formula; symmetry; case; method; remark; result; measured
MgTl2P2; P63/mmc; -; WC; -; electronic density of states near the Fermi level (within about 0.2 eV) 0.229 states/eV per atom; -
Y2ScIrIn3Sn2; Amm2; -; HSE06; -; electronic density of states near the Fermi level (within about 0.2 eV) 0.222 states/eV per atom; -
Pb6HgSTe6; R3m; -; PET-OMAD-S (machine-learned potential); -; formation energy from the elements -0.34 eV per atom; -
SnSi7C2; Cm; -0.8% biaxial strain in the (001) plane; HSE06; doubtful; theoretical smallest direct gap 0.781 eV; -
CrMoPAs3; Cm; -; HSE06; -; electronic density of states near the Fermi level (within about 0.2 eV) 0.115 states/eV per atom; -
Pb2SnCd2Te5; R3m; -; PBEsol; -; V/N 30.3 A^3/atom; -
Sn2TiO4; P42/mbc; -; r2SCAN+D3(BJ)-ATM; -; formation energy from the elements -2.23 eV per atom; -
TaGeNi12Ga2; I4/mmm; biaxially strained by -4.5% in the (001) plane; MS1; -; electronic density of states near the Fermi level (within about 0.4 eV) 0.674 states/eV per atom; -
Mn2Ru4SiGe; P4/mmm; -; PBEsol; -; "elastic stiffness constant C13 199.7 GPa; elastic stiffness constant C33 394.7 GPa; elastic stiffness constant C44 155.2 GPa; maximum site-projected spin moment 3.046 Bohr magnetons; Poisson's ratio (Hill) 0.290; polycrystalline longitudinal elastic wave velocity vl 6.614 km/s"; -
Ni6FeCo5; Immm; -; PBEsol+DMFT; -; "max. long-lived d moment (PM state) 2.441 Bohr magnetons; largest instantaneous d-shell magnetic moment 2.687 Bohr magnetons"; -
ScTi2InN; P4/mmm; -; PBEsol; -; lowest zone-center optical phonon frequency (negative if imaginary) 150.1 cm^-1; -
Mn4FePtNi4; P4/m; -; r2SCAN+rVV10; -; lowest zone-center optical phonon frequency (negative if imaginary) 93.08 cm^-1; -
FeCo4AgGa2; P4/mmm; -; MACE-MPA-0 (machine-learned potential); without LO-TO splitting; highest-frequency Γ mode without LO–TO splitting 253 cm^-1; -
Sn3Ge3S2Te4; Pm; -; HSE06; -; theoretical smallest direct gap 0.387 eV; -
TiMnFe4; F-43m; [001], [110] shear strain component = +1.12%; AM05; -; theoretical band gap 0.00 eV; -
HfTi2S6; C2/m; -; MACE-MPA-0+D3(BJ) (machine-learned potential); -; V/N 19.8 A^3/atom; -
ThFe2Si2; I4/mmm; uniaxial strain ε = -1.2% along [100]; PET-OMat-S (machine-learned potential); without LO-TO splitting; highest-frequency Γ mode without LO–TO splitting 419 cm^-1; -
Ba2Sr2Se3Te; I4/mmm; at 8 GPa; PET-MAD-S 1.6+D3(BJ) (machine-learned potential); -; V/N 30.2 A^3/atom; -
Cs2KRbMg2Cd2Sb4; Fmm2; uniaxial strain ε = +1.2% along [100]; PBEsol; -; theoretical band gap 0.23 eV; -
full-Heusler MnCo2Sn; -; -; OFR2; -; V/N 12.9 A^3/atom; volume 13.57 Å³/atom (diffraction)
Nb2GaC; R-3m; -; r2SCAN; -; V/N 14.6 A^3/atom; -
CsPbI3; Cmcm; biaxially strained by +1.6% in the (001) plane; MS2; -; "median optical transition energy E_med 4.836 eV; E_strained − E_unstrained 1.374 meV/atom; mean in-plane stress (negative in compression) 0.301 GPa"; -
In2GaSb3; C2/m; -; HSE06; -; electronic density of states near the Fermi level (within about 0.4 eV) 0.279 states/eV per atom; -
Sr2Pd4As3Pb; P-4m2; biaxially strained by -2.25% in the (110) plane, cell otherwise fixed; r2SCAN; -; "mean distance to the closest neighbouring atom 2.671 Å; shortest Pd–X distance (X in the first shell) 2.412 Å; distance from palladium to the furthest atom in its first coordination sphere 2.683 Å"; -